{"compound": "bcc In", "method": "PBE", "density [g/cm³]": 6.856, "mean distance to the nearest neighbour [Å]": 3.306, "lattice constant a [Å]": 3.817, "mean distance from the In site to its 8 nearest neighbours [Å]": 3.306, "lab value": "In (distorted ccp, I4/mmm): density 7.31 g/cm³"}
{"compound": "TaWS3Te", "space_group": "P3m1", "method": "PBE+D3(BJ)", "density [g/cm³]": 8.322, "mean distance to the nearest neighbour [Å]": 2.491, "lattice constant a [Å]": 3.314, "lattice constant c [Å]": 12.35, "mean distance from the W site to its 3 nearest neighbours [Å]": 2.410}
{"compound": "tetragonal ZrWN2", "space_group": "P4/mmm", "method": "PBEsol", "density [g/cm³]": 11.62, "mean distance to the nearest neighbour [Å]": 2.211, "lattice constant a [Å]": 3.129, "lattice constant c [Å]": 4.423, "mean distance from the W site to its 6 nearest neighbours [Å]": 2.212}
{"compound": "HfB12", "space_group": "Fm-3m", "method": "PBEsol", "density [g/cm³]": 5.154, "mean distance to the nearest neighbour [Å]": 1.752, "lattice constant a [Å]": 7.351, "mean distance from the Hf site to its 24 nearest neighbours [Å]": 2.730, "lab value": "a = 7.377 Å"}
{"compound": "orthorhombic TaMoRu2Co2", "space_group": "Imm2", "method": "PBEsol", "density [g/cm³]": 12.34, "mean distance to the nearest neighbour [Å]": 2.522, "lattice constant a [Å]": 4.742, "lattice constant b [Å]": 4.955, "lattice constant c [Å]": 6.835, "mean distance from the Mo site to its 16 nearest neighbours [Å]": 2.872}
{"compound": "orthorhombic KScHf2O6", "space_group": "Amm2", "method": "r²SCAN", "density [g/cm³]": 6.545, "mean distance to the nearest neighbour [Å]": 2.085, "lattice constant a [Å]": 8.136, "lattice constant b [Å]": 5.659, "lattice constant c [Å]": 5.919, "mean distance from the Hf site to its 6 nearest neighbours [Å]": 2.069}
{"compound": "cubic PbCaZrSnO6", "space_group": "F-43m", "method": "PBE", "density [g/cm³]": 6.529, "mean distance to the nearest neighbour [Å]": 2.229, "lattice constant a [Å]": 8.256, "mean distance from the Sn site to its 6 nearest neighbours [Å]": 2.054}
{"compound": "Mg4GeSiO8", "space_group": "C2/m", "method": "PBE", "density [g/cm³]": 3.753, "mean distance to the nearest neighbour [Å]": 1.885, "lattice constant a [Å]": 10.21, "lattice constant b [Å]": 5.893, "lattice constant c [Å]": 5.843, "β of the conventional cell [°]": 124.9}
{"compound": "Al4B4N5As3", "space_group": "P3m1", "method": "PBE", "density [g/cm³]": 3.945, "mean distance to the nearest neighbour [Å]": 1.814, "lattice constant a [Å]": 2.881, "lattice constant c [Å]": 26.11, "mean distance from the N site to its 4 nearest neighbours [Å]": 1.770}
{"compound": "hexagonal CsK2", "space_group": "P6_3/mmc", "method": "LDA", "density [g/cm³]": 1.558}
{"compound": "monoclinic HfW2N3", "space_group": "P2/m", "method": "r²SCAN", "density [g/cm³]": 15.33, "mean distance to the nearest neighbour [Å]": 2.170, "lattice constant a [Å]": 5.113, "lattice constant b [Å]": 2.970, "lattice constant c [Å]": 8.393, "β of the conventional cell [°]": 91.11}
{"compound": "Ga2InBi3", "space_group": "P-3m1", "method": "PBEsol", "density [g/cm³]": 9.238, "mean distance to the nearest neighbour [Å]": 3.071, "lattice constant a [Å]": 5.454, "lattice constant c [Å]": 6.150, "mean distance from the Ga site to its 14 nearest neighbours [Å]": 3.492}
{"compound": "spinel CdY2Se4", "method": "PBEsol", "density [g/cm³]": 5.128, "mean distance to the nearest neighbour [Å]": 2.699, "lattice constant a [Å]": 11.62, "mean distance from the Y site to its 6 nearest neighbours [Å]": 2.833, "lab value": "a = 11.65 Å (spinel)"}
{"compound": "tetragonal HfV4Si3", "space_group": "I4/mcm", "method": "r²SCAN", "density [g/cm³]": 6.952, "mean distance to the nearest neighbour [Å]": 2.464, "lattice constant a [Å]": 9.597, "lattice constant c [Å]": 4.840, "mean distance from the Hf site to its 6 nearest neighbours [Å]": 2.593}
{"compound": "Ga3Sc2InN6", "space_group": "P3m1", "method": "PBE", "density [g/cm³]": 6.322, "mean distance to the nearest neighbour [Å]": 2.201, "lattice constant a [Å]": 3.142, "lattice constant c [Å]": 15.29, "mean distance from the Ga site to its 6 nearest neighbours [Å]": 2.181}
{"compound": "monoclinic ordered Mg0.375Zn0.625O", "space_group": "Pm", "method": "PBE", "density [g/cm³]": 4.258, "mean distance to the nearest neighbour [Å]": 1.969, "lattice constant a [Å]": 5.582, "lattice constant b [Å]": 6.580, "lattice constant c [Å]": 5.605, "β of the conventional cell [°]": 90.09}
{"compound": "hexagonal BaReH9", "space_group": "P6_3/mmc", "method": "PBE", "density [g/cm³]": 4.766, "mean distance to the nearest neighbour [Å]": 1.797, "lattice constant a [Å]": 5.256, "lattice constant c [Å]": 9.688, "mean distance from the Ba site to its 18 nearest neighbours [Å]": 2.866, "lab value": "density 4.86 g/cm³, a = 5.287, c = 9.323 Å (powder, X-ray diffraction)"}
{"compound": "hexagonal HfV", "space_group": "P-6m2", "method": "PBE", "density [g/cm³]": 10.19, "mean distance to the nearest neighbour [Å]": 2.868, "lattice constant a [Å]": 3.105, "lattice constant c [Å]": 4.478, "mean distance from the V site to its 12 nearest neighbours [Å]": 2.987}
{"compound": "Co3RhAl4", "space_group": "Im-3m", "system": "-1.5% biaxial strain in the (110) plane", "method": "PBE", "density [g/cm³]": 6.764, "mean distance to the nearest neighbour [Å]": 2.471, "shortest distance from Al to its first shell of neighbours [Å]": 2.471, "longest distance from Al to its first shell of neighbours [Å]": 2.511, "strain normal to the (110) plane [%]": 0.894}
{"compound": "rhombohedral ordered HfS1.75Se0.25", "space_group": "R3m", "method": "PBE", "density [g/cm³]": 5.918, "mean distance to the nearest neighbour [Å]": 2.571, "lattice constant a [Å]": 7.415, "mean distance from the Hf site to its 6 nearest neighbours [Å]": 2.577}
{"compound": "Cu", "space_group": "Fm-3m", "method": "LDA", "density [g/cm³]": 9.720, "mean distance to the nearest neighbour [Å]": 2.485, "lattice constant a [Å]": 3.515, "mean distance from the Cu site to its 12 nearest neighbours [Å]": 2.485, "lab value": "density 8.93 g/cm³ (wire), a = 3.615 Å (fcc)"}
{"compound": "orthorhombic InAg3O2", "space_group": "Pmma", "method": "PBE", "density [g/cm³]": 6.511, "mean distance to the nearest neighbour [Å]": 2.134, "lattice constant a [Å]": 7.812, "lattice constant b [Å]": 6.306, "lattice constant c [Å]": 4.871, "mean distance from the Ag site to its 2 nearest neighbours [Å]": 2.100}
{"compound": "cubic YZn2", "space_group": "Fd-3m", "method": "PBEsol", "density [g/cm³]": 6.654, "mean distance to the nearest neighbour [Å]": 2.841, "lattice constant a [Å]": 7.597, "mean distance from the Y site to its 16 nearest neighbours [Å]": 3.185}
{"compound": "cubic CuNi4GaSe8", "space_group": "F-43m", "system": "biaxial ε_∥ = +1.5%, (110) plane", "method": "PBEsol", "density [g/cm³]": 6.386, "mean distance to the nearest neighbour [Å]": 2.401, "shortest distance from Cu to its first shell of neighbours [Å]": 2.398, "longest distance from Cu to its first shell of neighbours [Å]": 2.407}
{"compound": "InBP2", "space_group": "P3m1", "method": "r²SCAN", "density [g/cm³]": 4.294, "mean distance to the nearest neighbour [Å]": 2.133, "lattice constant a [Å]": 3.643, "lattice constant c [Å]": 6.310, "mean distance from the In site to its 4 nearest neighbours [Å]": 2.455}
{"compound": "trigonal ZrSi5Ge6", "space_group": "P3m1", "method": "PBEsol", "density [g/cm³]": 4.116, "mean distance to the nearest neighbour [Å]": 2.423, "lattice constant a [Å]": 3.940, "lattice constant c [Å]": 20.02, "mean distance from the Zr site to its 4 nearest neighbours [Å]": 2.632}
{"compound": "orthorhombic ordered InAuSb0.5AsP0.5", "space_group": "Pmm2", "method": "PBE", "density [g/cm³]": 7.073, "mean distance to the nearest neighbour [Å]": 2.520, "lattice constant a [Å]": 4.512, "lattice constant b [Å]": 9.153, "lattice constant c [Å]": 5.264, "mean distance from the Au site to its 4 nearest neighbours [Å]": 2.544}
{"compound": "monoclinic CdFeSSe", "space_group": "Cm", "method": "PBEsol", "density [g/cm³]": 5.103, "mean distance to the nearest neighbour [Å]": 2.351, "lattice constant a [Å]": 6.840, "lattice constant b [Å]": 3.991, "lattice constant c [Å]": 6.661, "β of the conventional cell [°]": 90.82}
{"compound": "hexagonal WC", "space_group": "P6_3mc", "method": "r²SCAN", "density [g/cm³]": 12.92, "mean distance to the nearest neighbour [Å]": 1.978, "lattice constant a [Å]": 3.122, "lattice constant c [Å]": 5.966, "mean distance from the C site to its 4 nearest neighbours [Å]": 2.042, "lab value": "WC (P-6m2): density 15.63 g/cm³ (given as specific gravity)"}
{"compound": "PbGe3Se8", "space_group": "Cmmm", "method": "PBEsol", "density [g/cm³]": 5.864, "mean distance to the nearest neighbour [Å]": 2.563, "lattice constant a [Å]": 8.724, "lattice constant b [Å]": 8.788, "lattice constant c [Å]": 7.808, "mean distance from the Ge site to its 6 nearest neighbours [Å]": 2.569}
{"compound": "Ag4CuNiSb2", "space_group": "Pmm2", "method": "PBE", "density [g/cm³]": 9.225, "mean distance to the nearest neighbour [Å]": 2.816, "lattice constant a [Å]": 4.652, "lattice constant b [Å]": 5.716, "lattice constant c [Å]": 5.397, "mean distance from the Sb site to its 12 nearest neighbours [Å]": 2.961}
{"compound": "PdSe2", "space_group": "Pa-3", "system": "-1.5% biaxial strain in the (010) plane", "method": "r²SCAN+rVV10", "density [g/cm³]": 7.247, "mean distance to the nearest neighbour [Å]": 2.449, "shortest distance from Se to its first shell of neighbours [Å]": 2.394, "longest distance from Se to its first shell of neighbours [Å]": 2.723, "strain normal to the (010) plane [%]": 4.186, "lab value": "unstrained PdSe2 (distorted pyrite-type orthorhombic, Pbca): density 6.77 g/cm³"}